the RPA on formation and cohesion (on r2SCAN's orbitals) gives AsF5 in R32, no. 155 an E_f (RPA) of -2.18 eV per atom and a RPA cohesive energy of 3.25 eV per atom. r2SCAN gives the TaAg2SbO6(011) surface in Imm2, no. 44 (remark: perhaps lowered by a distortion) a surface energy per unit area of 1.07 J m⁻². r2SCAN predicts that Sc4BN5 in Cc has a total magnetic moment per atom of 0.00 μ_B/atom. r2SCAN+rVV10 predicts that Zn4P2S in P42/nmc, no. 137 has a mass per unit volume of 4.60 g/cm³, an energy above the lowest-energy combination of other phases of 26 meV per atom and a cohesive energy of the solid of 2.85 eV per atom. r2SCAN predicts that zirconium iron silicide (ZrFe2Si2) in I4/mmm, no. 139 has a G of 82 GPa and an elastic modulus of 210 GPa. r2SCAN+rVV10 gives titanium manganese ruthenium phosphide (TiMn3RuP4) in P-1, no. 2 a maximum local moment m_max of 2.56 μB, a magnetic polarization J of 0.00 T, an absolute spin polarisation at the Fermi level of 0.00 % and a FM stabilisation energy against the most favourable competing order of -41 meV per magnetic atom. HSE06 predicts that lead tin telluride (Pb7SnTe8) in Fm-3m, no. 225 (remark: without spin-orbit coupling) has a computed energy band gap of 0.73 eV. r2SCAN gives intermetallic TaCo3Ru4 in Im-3m, no. 229 a bulk modulus B0 of 231 GPa. r2SCAN predicts that the intermetallic Mn4OsIr2Ga(114) surface in I-4m2, no. 119 has a vacuum work function of 4.75 eV. r2SCAN predicts that calcium magnesium silicide (CaMg15Si8) in F-43m, no. 216 (element: Mg) has a principal component of the electric field gradient at the magnesium nucleus of 0.30 10²¹ V/m², an EFG asymmetry parameter η at Mg of 0.40, a quadrupole coupling of ²⁵Mg of 1.42 MHz and a frequency of ²⁵Mg's highest NQR line of 0.41 MHz. r2SCAN+rVV10 gives GaTiO6As in P-1, no. 2 a ΔHf of -2.19 eV per atom. r2SCAN gives iridium oxide (Ir4O) in Pm-3m, no. 221 a mass per unit volume of 19.14 g/cm³, an energy above the lowest-energy combination of other phases of 1236 meV per atom, a cohesive energy of the solid of 5.32 eV per atom and an electronic density of states at the Fermi level N(EF) of 0.96 per eV per atom. r2SCAN+U predicts that α′-V2NaO5 has an average volume per atom of 12.2 Å^3/atom. Experimentally, V2NaO5 (Pmmn) has a volume of 12.12 Å³/atom (diffraction). r2SCAN predicts that BaSc2O4 in Pnma has a ΔHf of -3.56 eV per atom. r2SCAN+rVV10 predicts that Ti2Ni3As4 in P63mc has a total magnetic moment per atom of 0.00 μ_B/atom. r2SCAN+rVV10 gives GaCrMoTe4 in P3m1 (remark: the magnetic order is undecided) an absolute spin polarisation at the Fermi level of 99 %. r2SCAN+U gives nickel molybdenum oxide (Ni3MoO6) in P21/c, no. 14 a computed lowest direct bandgap of 2.15 eV. r2SCAN+U gives CuCdO2 in P21/m a bulk modulus B0 of 62 GPa. r2SCAN+rVV10 gives titanium tantalum sulfide (Ti2TaS5) in Cmcm, no. 63 an average volume per atom of 18.0 Å^3/atom. r2SCAN predicts that AuBO2 in P21/c, no. 14 has an average volume per atom of 13.1 Å^3/atom. r2SCAN gives platinum boride (PtB) in P63/mmc, no. 194 a G of 50 GPa and an elastic modulus of 140 GPa. r2SCAN+rVV10 gives BiTeS4 in P1 a ΔHf of -0.14 eV per atom. r2SCAN gives V2S3 in C2/c a maximum local moment m_max of 1.78 μB, a magnetic polarization J of 0.54 T, an absolute spin polarisation at the Fermi level of 100 % and a FM stabilisation energy against the most favourable competing order of 38 meV per magnetic atom. r2SCAN predicts that calcium aluminum oxide (CaAlO2) in Pbam, no. 55 has a mass per unit volume of 3.12 g/cm³, an energy above the lowest-energy combination of other phases of 144 meV per atom and a cohesive energy of the solid of 5.72 eV per atom.